Calculated properties

Within LDA, 1T-HfS2 (P-3m1) (+1% uniaxial strain along [1-100]) (remark: doubtful) is found to have a CBM effective mass of 0.52 m₀.
Cs₂Ge₂Cl₃Br₃ (P4mm) was studied in PBEsol, where its CBM effective mass equals 0.12 m₀.
cubic Cs₂AgInBr₆ was studied in r2SCAN, where its VRH Poisson's ratio equals 0.317.
Within PBEsol+D3, Ga2TeSe (P-6m2) (remark: doubtful: the gap is so narrow that the bands may be crossed or inverted) is found to have a calculated bandgap of 0.1 eV. In experiments on GaTe0.5Se0.5 (alloy, monoclinic, C2/m), the band gap is 1.8 eV (nanostructure, photoluminescence).
Within PBEsol, Mg₄SnSiO₈ (F-43m) (under biaxial strain of -2.4% in the (001) plane) (remark: doubtful) is found to have a hole eff. mass (directional harmonic avg.) of 2.886 m₀.
Within MACE-MPA-0 (machine-learned potential), Ga₂ScAlO₆ (R-3) (remark: without LO-TO splitting) is found to have an ω_max(Γ) of 654 cm^-1.
Within PBE+rVV10L, BaSrHfTiO₆ (Pmmm) (under biaxial strain of -1% in the (100) plane) is found to have a calculated bandgap of 2.4 eV.
trigonal Ge₂Bi₂Te₅ (under biaxial strain of -0.5% in the (0001) plane) was studied in r²SCAN+rVV10, where its volume equals 31 Å^3/atom.